| Compound | Symmetry | System | Method | Volume [Å³/atom] | expt. |
|---|---|---|---|---|---|
| MnB2GeO6 | R-3 | spins antiparallel between neighbouring (10-10) planes | HISS | 9.1 | - |
| C12H10CuN12 | P-1 | - | r2SCAN+D3(BJ) | 10.4 | volume 10.92 Å³/atom (293 K, diffraction) |
| bridgmanite (magnesium metasilicate) | - | - | SG4 | 8.2 | volume 8.12 Å³/atom (diffraction) |
| TiPdGeSi | Pmn2_1 | - | DFT (PBEsol) | 14.8 | - |
| LiBrF6 | R-3m | - | DFT (PBEsol) | 17.0 | - |
| WCr2PtC | P4/mmm | -0.5% isotropic strain within the (001) plane | r2SCAN+rVV10 | 12.5 | - |
| CaGa2Te4 | Cccm | - | AM05 | 31.2 | - |
| scandium polonide | P6_3/mmc | - | N12 | 26.9 | volume 26.50 Å³/atom (diffraction) |
| rock-salt SiC | Fm-3m | - | DFT (PBEsol) | 8.2 | SiC (R3m): volume 10.33 Å³/atom (diffraction) |
| C28H32CdO9 | C2 | - | MACE-MPA-0+D3(BJ) (machine-learned potential) | 9.8 | volume 9.73 Å³/atom (295 K, diffraction) |
| bismuthinite (bismuth(III) sulfide) | - | - | r2SCAN+D3(BJ) | 25.0 | volume 25.35 Å³/atom (diffraction) |
| Ga7AlTeSe7 | P3m1 | -0.5% uniaxial strain along [1-100] | r2SCAN+D3(BJ) | 25.2 | - |
| Ir5Ni3 | I-4m2 | - | MACE-MPA-0 (machine-learned potential) | 13.3 | - |
| niobium disulphide | R-3m | - | r2SCAN+rVV10 | 20.0 | - |
| Zr6CN5 | C2/m | +2% [010] uniaxial strain | SevenNet-0 (machine-learned potential) | 12.5 | - |
| ThBi | R-3m | - | DFT (PBEsol) | 29.9 | - |
| sodium uranate(V) | Pm-3m | - | DFT (PBEsol) | 15.4 | NaUO3 (Pnma): volume 14.14 Å³/atom (diffraction) |
| CoPd2 | Immm | +2.25% isotropic strain within the (001) plane | DFT (PBEsol) | 13.7 | - |
| SnCd3STe3 | P3m1 | -0.8% isotropic strain within the (11-20) plane | SevenNet-0 (machine-learned potential) | 35.0 | - |
| Mn2InGa | P4/mmm | - | DFT (LDA) | 13.9 | - |
| HfClI3 | P6_3mc | - | vdW-DF | 48.3 | - |
| MgSn2ZnO4 | Imm2 | - | r2SCAN+D3(BJ) | 16.4 | - |
| silicon dioxide | P6_222 | - | DFT (r2SCAN) | 13.6 | volume 13.23 Å³/atom (diffraction) |
| V5Ta3 | P4/mmm | - | DFT (r2SCAN) | 15.1 | - |